{"formula": "LiBiHf2O6", "sg": "I-42m", "case": "at 4 GPa", "xc": "PBEsol", "cell parameter a [Å]": 5.544, "cell length c [Å]": 8.128, "crystal density [g/cm3]": 8.891, "mean nearest-neighbour distance [Å]": 2.122, "minimum distance from Bi to its nearest neighbors [Å]": 2.388, "d_max from Bi to its first coordination shell [Å]": 2.388}
{"formula": "scrutinyite-type stannic oxide", "case": "at p = 6 GPa", "observed": "SnO2 (Pbcn): band gap 3.74 eV (film, optical transmission)", "xc": "B3LYP", "computed band gap [eV]": 3.7}
{"formula": "MoVS₃Se", "sg": "P3m1, #156", "case": "in the NbMoS₃Se lattice", "xc": "rev-vdW-DF2", "computed band gap [eV]": 0.0}
{"formula": "WTiO₅", "sg": "Cc, #9", "xc": "PET-MAD-S 1.6 (machine-learned potential)", "minimum optical phonon frequency ω_min at the Γ point (imaginary modes negative) [1/cm]": 91.91}
{"formula": "FePtSb", "sg": "P-62m", "case": "at 2 GPa", "xc": "vdW-DF", "DOS near EF (about ±0.2 eV) [states/eV per atom]": 1.106, "spin polarization near EF [%]": -60.19, "maximum atom-resolved spin moment [μ_B]": 2.664}
{"formula": "B2PN", "sg": "P-4m2", "case": "-0.8% biaxial strain in the (001) plane", "xc": "PET-OMat-S (machine-learned potential)", "remark": "without LO-TO splitting", "ω_max(Γ) [1/cm]": 907}
{"formula": "β-quartz silicon dioxide", "case": "under biaxial strain of +1.5% in the (101̄0) plane, other dimensions fixed", "xc": "PBE+D3(BJ)", "remark": "doubtful", "harmonic average of the effective mass of holes over crystal directions [m_e]": 2.805}
{"formula": "GaSc₂N₃", "sg": "P3̄m1, #164", "case": "under biaxial strain of -2.25% in the (0001) plane, other dimensions fixed", "xc": "PBE", "mean nearest-neighbour distance [Å]": 2.175, "minimum distance from Sc to its nearest neighbors [Å]": 2.199, "d_max from Sc to its first coordination shell [Å]": 2.216}
{"formula": "ZnNiPCl", "sg": "I-4m2", "xc": "PBE", "computed band gap [eV]": 0.0}
{"formula": "K4NaCl5", "sg": "C2/m", "xc": "HSE06@PBE", "computed direct band gap [eV]": 6.285}
{"formula": "PtPdSi2", "sg": "Pmn21", "xc": "RPBE", "remark": "doubtful: it includes the strain energy of another functional's geometry", "E_form [eV/atom]": -0.6}
{"formula": "CrVN₂", "sg": "Pmm2, #25", "case": "in the NbCrN₂ lattice", "xc": "PBEsol", "DOS near EF (about ±0.2 eV) [states/eV per atom]": 0.504, "average band velocity magnitude at EF [10⁵ m/s]": 2.456, "spin polarization near EF [%]": -4.47, "maximum atom-resolved spin moment [μ_B]": 0.375}
{"formula": "Sc4YB2N7", "sg": "Cm", "xc": "PBE", "electron band mass [m_e]": 1.25}
{"formula": "Ru3Co6Cu5", "sg": "P3m1", "case": "+0.5% uniaxial strain along [0001]", "xc": "PBEsol", "cell parameter a [Å]": 2.553, "cell length c [Å]": 28.63, "crystal density [g/cm3]": 10.02, "mean nearest-neighbour distance [Å]": 2.485, "minimum distance from Co to its nearest neighbors [Å]": 2.409, "d_max from Co to its first coordination shell [Å]": 2.553}
{"formula": "cubic aluminum antimonide", "observed": "volume 28.86 Å³/atom (diffraction)", "xc": "PBE+D3(BJ)", "volume [A^3/atom]": 29}
{"formula": "PtSn₂Se₆", "sg": "P3̄m1, #164", "case": "at p = 1.5 GPa", "xc": "PET-OMat-S+D3(BJ) (machine-learned potential)", "volume [A^3/atom]": 23}